Task: estimate the SG4 result for CaAsS3 (space group R-3, rhombohedral).
Answer: relative permittivity ε_r (electronic contribution, averaged over directions) 4.912, mean long-wavelength refractive index 2.216 and optical birefringence (extraordinary minus ordinary) -0.314

Q: What does hybrid DFT (HSE06) give for Ti2ZrNi4Sb4 (space group I-42m)?
A: The calculated band gap is 0.96 eV.

Task: estimate the DFT (r2SCAN) result for Hf2WPt (space group Fm-3m).
Answer: atomic volume 17.9 Å3/atom

In the lab, unstrained BeO (wurtzite, P63mc) shows a band gap of 10.6 eV.
Q: What does DFT (LDA) give for BeO (space group P42/mnm) (-0.5% uniaxial strain along [001])?
A: The calculated smallest valence-to-conduction band gap at the same k-point is 7.240 eV.

Q: What does DFT (PBEsol) give for Pt2PdSn (space group P4/mmm, tetragonal)?
A: The E_form is -0.47 eV per atom.

Q: What does DFT (LDA) give for TiWC (space group Cm, monoclinic)?
A: The electronic density of states near the Fermi level (within about 0.2 eV) is 0.428 states/eV per atom.

Task: estimate the LAK result for SrTiPt (space group P4/nmm, tetragonal).
Answer: E_form -0.76 eV per atom

Task: estimate the PET-OMat-S+D3(BJ) (machine-learned potential) result for Sn7GeAs8Se8 (space group P2, monoclinic) (at 1 GPa) (remark: without LO-TO splitting).
Answer: maximum zone-center phonon frequency (no LO-TO splitting) 277 cm^-1

Q: What does hybrid DFT (HSE06) give for SrCu2Al (space group P63/mmc, hexagonal)?
A: The lowest zone-center optical phonon frequency (negative if imaginary) is 44.10 cm^-1.

Q: What does DFT (r2SCAN) give for KNaMg2Si4O10F2 (space group C2/m) (-1.5% uniaxial strain along [100])?
A: The total (electronic + ionic) dielectric constant is 6.1.

Q: What does rVV10 give for MgThBr6 (space group P-31m, trigonal)?
A: The c33 is 61.48 GPa, the c44 is 1.19 GPa, the maximum zone-centre phonon frequency ω_max of the modelled cell is 285.9 cm^-1 and the Poisson's ratio (Hill) is 0.333.

Experiment gives unstrained CdS (P63mc) a band gap of 2.42 eV (bulk).
Task: estimate the hybrid DFT (HSE06) result for hexagonal cadmium sulfide (+1% uniaxial strain along [1-100]).
Answer: calculated band gap 1.96 eV

Task: estimate the MACE-MPA-0 (machine-learned potential) result for Ti2CP (space group P63/mmc).
Answer: lowest zone-center optical phonon frequency (negative if imaginary) 144.8 cm^-1

Q: What does DFT (LDA) give for Ga2Al3Sb5 (space group C2)?
A: The calculated smallest valence-to-conduction band gap at the same k-point is 0.651 eV.

Q: What does r²SCAN+rVV10 give for Cu3Co (space group Pm-3m)?
A: The electronic density of states near the Fermi level (within about 0.4 eV) is 0.474 states/eV per atom, the spin polarisation of the electronic states near the Fermi level is -40.97 % and the maximum atom-resolved spin moment is 1.798 μ_B.

Task: estimate the N12 result for Ti3Pd5 (space group P4/mmm, tetragonal).
Answer: atomic volume 15.2 Å3/atom

Task: estimate the DFT (PBEsol) result for MgCd4Se2Te3 (space group R3m, rhombohedral) (remark: without LO-TO splitting).
Answer: maximum zone-center phonon frequency (no LO-TO splitting) 272 cm^-1

Task: estimate the MS-PBEl result for YTlSnI6 (space group P312, trigonal) (remark: doubtful).
Answer: effective mass of electrons 0.98 m_e

Task: estimate the hybrid DFT (HSE06) result for AuNi2Sn (space group P4/mmm, tetragonal).
Answer: B_0 163 GPa

Q: What does HISS give for Ni3InSn2 (space group Cmmm, orthorhombic)?
A: The electronic density of states near the Fermi level (within about 0.4 eV) is 0.220 states/eV per atom.

In the lab, Ga0.25Al0.75N (alloy, P63mc) shows a band gap of 5.2 eV (film, doped, 295 K, photoluminescence).
Q: What does DFT (PBEsol) give for ordered Ga0.25Al0.75N (space group P3m1, trigonal) (+1.2% uniaxial strain along [0001])?
A: The calculated smallest valence-to-conduction band gap at the same k-point is 3.180 eV.

Task: estimate the r²SCAN+D3(BJ) result for Hf2GeS4Se2 (space group Cm) (-1% uniaxial strain along [010]) (remark: doubtful: two programs disagree under rVV10).
Answer: maximum distance from S to its first-shell neighbors 2.559 angstrom

Q: What does DFT (PBEsol) give for WRu2Ir (space group P4/mmm, tetragonal)?
A: The bulk resistivity at room temperature is 10.5 μΩ cm.

Q: What does DFT (r2SCAN) give for Rb2Zn2OSe2 (space group C2/m, monoclinic) (-1% uniaxial strain along [100])?
A: The maximum distance from O to its first-shell neighbors is 1.883 angstrom and the mean ε_trans is 0.249 %.